We ran DFT (r2SCAN) on HfNiGa (P-62m, #189) and found that its formation energy is -0.67 eV/atom.
When cubic Ca3AsN is calculated with r2SCAN+rVV10, the shear modulus is 58 GPa and the Young's modulus E is 136 GPa.
When Ta3BeB3 (Cmcm, #63) is calculated with DFT (r2SCAN), the total magnetic moment per atom is 0.00 μB per atom.
We ran r2SCANh on NaCu2NbS4 (Ama2, #40) and found that its computed direct band gap is 2.62 eV, its crystallographic density D_x is 3.21 g/cm3 and its formation energy with respect to competing phases is 27 meV atom⁻¹.
When Mg2GaSbN4 (Pmn2_1, #31) is calculated with hybrid DFT (HSE06), the computed energy gap is 2.64 eV.
When Y5Mo2O12 (C2/m, #12) is calculated with r2SCAN, quasi-harmonic to first order, the r2SCAN-calculated average linear thermal expansivity at T = 300 K is 7.0 ppm/°C, the mean α_L (r²SCAN, 300–1000 K) is 8.2 ppm/°C, the r2SCAN Grüneisen parameter γ at 300 K is 1.43 and the r2SCAN thermal pressure coefficient at 300 K is 3.52 MPa/K.
We ran DFT (r2SCAN) on layered LiCoO2 (R-3m) and found that its shear modulus is 103 GPa and its Young's modulus E is 255 GPa. Experimentally, it has a shear modulus of 80 GPa (pulse-echo ultrasound) and a Young's modulus of 198 GPa (pulse-echo ultrasound).
We ran DFT (PBEsol) on the (11-22) surface of Zr5Sn3 (P63/mcm) and found that its E_surf is 1.69 J/m^2.